Simulation summary

We ran DFT (PBE) on the (010) surface plane of IrRhO4 in Cmmm, orthorhombic (film thickness 6.4 Å) and found that its DOS within ~0.2 eV of E_F is 0.682 states/eV per atom. Measurements on undoped Zn2SiO4 (willemite, R-3) find a band gap of 5.4 eV. When a B-on-Si substitution (BSi) in zinc silicate in I-42d, tetragonal (1/4 substitution) is calculated with hybrid DFT (HSE06), the calculated widest band gap in the vicinity of the Fermi level is 3.341 eV, the calculated highest occupied to lowest unoccupied eigenvalue gap is 0.665 eV, the total spin moment per cell is 1 μ_B and the highest spin moment of any atom is 0.206 μ_B. Experimentally, undoped AlP (F-43m) has a band gap of 2.45 eV (300 K, indirect). We ran PBE0@PBE on an As-on-P substitution (AsP) in cubic aluminum phosphide (1/16 substitution) and found that its calculated widest band gap in the vicinity of the Fermi level is 2.823 eV and its calculated highest occupied to lowest unoccupied eigenvalue gap is 2.823 eV. We ran hybrid DFT (HSE06) on the (010) surface of Al4PAsSb2 in Cm (4.1 Å film) and found that its EA is 3.44 eV. When bulk Cu (Fm-3m) is measured, the band gap is 0 eV (a metal, no gap). We ran DFT-LDA on the (311) surface plane of fcc copper (film thickness 10.8 Å) and found that its calculated energy gap is 0.00 eV. In experiments on bulk TaNO (P21/c), the smallest direct gap is 2.67 eV (powder, optical). When the (001) surface plane of beta-TaNO in P21/c, monoclinic (film thickness 10.2 Å) is calculated with PBE0@PBE, the calculated minimum vertical band gap is 3.833 eV. When NbTa2Ge6 in C222, orthorhombic is calculated with DFT (r2SCAN), the average distance between Nb and its 10 nearest neighbours is 2.792 angstrom. When an atomically thin sheet of ZrHf3S5Se3 in Pm, monoclinic (number of layers: 2) is calculated with DFT-LDA, the EA is 5.52 eV.